{"formula": "SmPdIn", "sg": "P-62m", "xc": "phonons alone in r²SCAN, at 300 K", "mean free path of electrons at 300 K in r2SCAN, with any correction for spin-orbit coupling [nm]": 3.7, "phonon-limited resistivity at 300 K in r2SCAN, with any correction for spin-orbit coupling [μΩ cm]": 68.70}
{"formula": "Pd8CuGe2", "sg": "Immm", "xc": "phonons alone in r²SCAN, at 300 K", "mean free path of electrons at 300 K in r2SCAN, with any correction for spin-orbit coupling [nm]": 12.7, "phonon-limited resistivity at 300 K [μΩ cm]": 13.11}
{"formula": "ordered Hf₀.₅Ti₀.₅C", "sg": "R-3m", "xc": "the Boltzmann equation for a metal (on r²SCAN's electron-phonon coupling, with PBEsol's spin-orbit correction)", "mean free path of electrons at 300 K in r2SCAN, with any correction for spin-orbit coupling [nm]": 20.5, "phonon-limited resistivity at 300 K [μΩ cm]": 14.81, "resistivity at 300 K of a square wire 8 nm wide in r2SCAN, with any correction for spin-orbit coupling [μΩ cm]": 47.1, "Drude lifetime of the electrons at 300 K in r2SCAN, with any correction for spin-orbit coupling [fs]": 25.2, "ratio of the highest to the lowest resistivity by direction in r2SCAN, with any correction for spin-orbit coupling": 1.06, "phonon-limited resistivity at 300 K along the best direction in r2SCAN, with any correction for spin-orbit coupling [μΩ cm]": 14.23}
{"formula": "Sc₄GeTe₃", "sg": "Cmmm", "xc": "the Boltzmann equation for a metal (on r²SCAN's electron-phonon coupling, with PBEsol's spin-orbit correction)", "mean free path of electrons at 300 K in r2SCAN, with any correction for spin-orbit coupling [nm]": 6.4, "phonon-limited resistivity at 300 K [μΩ cm]": 35.14, "resistivity at 300 K of a square wire 8 nm wide in r2SCAN, with any correction for spin-orbit coupling [μΩ cm]": 52.7, "Drude lifetime of the electrons at 300 K in r2SCAN, with any correction for spin-orbit coupling [fs]": 13.6, "ratio of the highest to the lowest resistivity by direction in r2SCAN, with any correction for spin-orbit coupling": 1.24, "phonon-limited resistivity at 300 K along the best direction in r2SCAN, with any correction for spin-orbit coupling [μΩ cm]": 31.11}
{"formula": "Sc₂BiSe", "sg": "R-3m", "xc": "the Boltzmann equation for a metal (on r²SCAN's electron-phonon coupling, with PBEsol's spin-orbit correction)", "mean free path of electrons at 300 K in r2SCAN, with any correction for spin-orbit coupling [nm]": 3.8, "phonon-limited resistivity at 300 K in r2SCAN, with any correction for spin-orbit coupling [μΩ cm]": 48.54, "resistivity at 300 K of a square wire 8 nm wide in r2SCAN, with any correction for spin-orbit coupling [μΩ cm]": 60.4, "Drude lifetime of the electrons at 300 K in r2SCAN, with any correction for spin-orbit coupling [fs]": 7.9, "ratio of the highest to the lowest resistivity by direction": 1.66, "phonon-limited resistivity at 300 K along the best direction [μΩ cm]": 42.13}
{"formula": "WC-type VN", "sg": "P-6m2", "xc": "phonons alone in r²SCAN, at 300 K", "mean free path of electrons at 300 K in r2SCAN, with any correction for spin-orbit coupling [nm]": 38.5, "phonon-limited resistivity at 300 K [μΩ cm]": 19.77, "expt.": "VN (Fm-3m): resistivity 85 μΩ cm (295 K, handbook value)"}
{"formula": "TiRhZn", "sg": "P-3m1", "xc": "phonons alone in r²SCAN, at 300 K", "mean free path of electrons at 300 K in r2SCAN, with any correction for spin-orbit coupling [nm]": 5.1, "phonon-limited resistivity at 300 K [μΩ cm]": 42.90}
{"formula": "NaTaB₄", "sg": "P6/mmm", "xc": "the Boltzmann equation for a metal (on r²SCAN's electron-phonon coupling, with PBEsol's spin-orbit correction)", "mean free path of electrons at 300 K in r2SCAN, with any correction for spin-orbit coupling [nm]": 41.9, "phonon-limited resistivity at 300 K [μΩ cm]": 10.63, "resistivity at 300 K of a square wire 8 nm wide in r2SCAN, with any correction for spin-orbit coupling [μΩ cm]": 34.0, "Drude lifetime of the electrons at 300 K in r2SCAN, with any correction for spin-orbit coupling [fs]": 53.9, "ratio of the highest to the lowest resistivity by direction in r2SCAN, with any correction for spin-orbit coupling": 7.27, "phonon-limited resistivity at 300 K along the best direction in r2SCAN, with any correction for spin-orbit coupling [μΩ cm]": 7.57}
{"formula": "Nb₃B₄", "sg": "Immm", "xc": "phonons alone in r²SCAN, at 300 K", "mean free path of electrons at 300 K in r2SCAN, with any correction for spin-orbit coupling [nm]": 11.4, "phonon-limited resistivity at 300 K in r2SCAN, with any correction for spin-orbit coupling [μΩ cm]": 9.78}
{"formula": "SrNb7O9", "sg": "P4/mmm", "xc": "phonons alone in r²SCAN, at 300 K", "mean free path of electrons at 300 K in r2SCAN, with any correction for spin-orbit coupling [nm]": 7.2, "phonon-limited resistivity at 300 K [μΩ cm]": 41.73}
{"formula": "AgZn₇", "sg": "Fm-3m", "xc": "phonons alone in r²SCAN, at 300 K", "mean free path of electrons at 300 K in r2SCAN, with any correction for spin-orbit coupling [nm]": 11.9, "phonon-limited resistivity at 300 K [μΩ cm]": 7.04}
{"formula": "Sc₃Te₂S₂", "sg": "C2/m", "xc": "the Boltzmann equation for a metal (on r²SCAN's electron-phonon coupling, with PBEsol's spin-orbit correction)", "mean free path of electrons at 300 K in r2SCAN, with any correction for spin-orbit coupling [nm]": 8.0, "phonon-limited resistivity at 300 K in r2SCAN, with any correction for spin-orbit coupling [μΩ cm]": 42.60, "resistivity at 300 K of a square wire 8 nm wide in r2SCAN, with any correction for spin-orbit coupling [μΩ cm]": 50.7, "Drude lifetime of the electrons at 300 K in r2SCAN, with any correction for spin-orbit coupling [fs]": 15.0, "ratio of the highest to the lowest resistivity by direction": 2.08, "phonon-limited resistivity at 300 K along the best direction [μΩ cm]": 30.41}
{"formula": "Hf₂AlC MAX phase", "sg": "P6₃/mmc", "xc": "the Boltzmann equation for a metal (on r²SCAN's electron-phonon coupling, with PBEsol's spin-orbit correction)", "mean free path of electrons at 300 K in r2SCAN, with any correction for spin-orbit coupling [nm]": 11.0, "phonon-limited resistivity at 300 K in r2SCAN, with any correction for spin-orbit coupling [μΩ cm]": 16.46, "resistivity at 300 K of a square wire 8 nm wide in r2SCAN, with any correction for spin-orbit coupling [μΩ cm]": 22.1, "Drude lifetime of the electrons at 300 K in r2SCAN, with any correction for spin-orbit coupling [fs]": 16.7, "ratio of the highest to the lowest resistivity by direction": 4.36, "phonon-limited resistivity at 300 K along the best direction [μΩ cm]": 12.24}
{"formula": "CsCl-type CaHg", "sg": "Pm-3m", "xc": "the Boltzmann equation for a metal (on r²SCAN's electron-phonon coupling, with PBEsol's spin-orbit correction)", "mean free path of electrons at 300 K in r2SCAN, with any correction for spin-orbit coupling [nm]": 7.4, "phonon-limited resistivity at 300 K [μΩ cm]": 17.45, "resistivity at 300 K of a square wire 8 nm wide in r2SCAN, with any correction for spin-orbit coupling [μΩ cm]": 23.6, "Drude lifetime of the electrons at 300 K in r2SCAN, with any correction for spin-orbit coupling [fs]": 8.3, "ratio of the highest to the lowest resistivity by direction in r2SCAN, with any correction for spin-orbit coupling": 1.00, "phonon-limited resistivity at 300 K along the best direction in r2SCAN, with any correction for spin-orbit coupling [μΩ cm]": 17.45}
{"formula": "Hf₆N", "sg": "P-31m", "xc": "the Boltzmann equation for a metal (on r²SCAN's electron-phonon coupling, with PBEsol's spin-orbit correction)", "mean free path of electrons at 300 K in r2SCAN, with any correction for spin-orbit coupling [nm]": 3.3, "phonon-limited resistivity at 300 K [μΩ cm]": 88.13, "resistivity at 300 K of a square wire 8 nm wide in r2SCAN, with any correction for spin-orbit coupling [μΩ cm]": 73.5, "Drude lifetime of the electrons at 300 K in r2SCAN, with any correction for spin-orbit coupling [fs]": 10.3, "ratio of the highest to the lowest resistivity by direction in r2SCAN, with any correction for spin-orbit coupling": 1.98, "phonon-limited resistivity at 300 K along the best direction in r2SCAN, with any correction for spin-orbit coupling [μΩ cm]": 59.04}
{"formula": "Ti₆C₂N", "sg": "P4₂/mnm", "xc": "phonons alone in r²SCAN, at 300 K", "mean free path of electrons at 300 K in r2SCAN, with any correction for spin-orbit coupling [nm]": 4.8, "phonon-limited resistivity at 300 K [μΩ cm]": 27.58}